Calculated properties

At the r²SCAN+rVV10 level, As substituting for Te in trigonal Te (P3121) (1 in 27) shows a theoretical energy separation between the highest filled and lowest empty states of 0.000 eV.

According to PBEsol, a neutral Na-site vacancy in ferruccite (sodium borofluoride) (Cmcm) (36-atom cell) has an average outward breathing displacement of the defect's nearest neighbours of 0.046 Å and a maximum host-atom displacement of 0.077 Å.

According to r2SCAN, a (111)-oriented antifluorite dilithium oxide surface (13.2 Å film) has a surface energy γ of 0.66 J/m2.

At the SevenNet-l3i5 (machine-learned potential) level, cubic lanthanum gallium oxide shows a cell volume per atom of 12.0 Å³ per atom. Experimentally, LaGaO3 (Pnma) has a volume of 11.74 Å³/atom (diffraction).

At the PBEsol level, the (10$\bar{1}$1) surface plane of TiO$_2$ (titanium(IV) oxide) (P3$_2$21) (7.8 Å film) shows an ionisation energy of 7.92 eV. Experimentally, TiO2 (anatase, I41/amd) has an ionisation energy of 7.3 eV (valence band maximum relative to vacuum).

According to WC, the (0001) surface of ScCd3 (P63/mmc) (4.8 Å film) (remark: doubtful: it includes the strain energy of another functional's geometry) has a surface energy γ of 1.07 J/m2.

At the LAK level, TaW$_2$Si$_6$ (Fmmm) shows a DOS near E$_F$ (about ±0.4 eV) of 0.227 states/eV per atom.

At the PET-OMat-S (machine-learned potential) level, a (110)-oriented ordered TiGa$_{0.5}$Al$_{0.5}$ surface (P4/mmm) (8.0 Å film) shows a surface energy γ of 1.48 J/m2.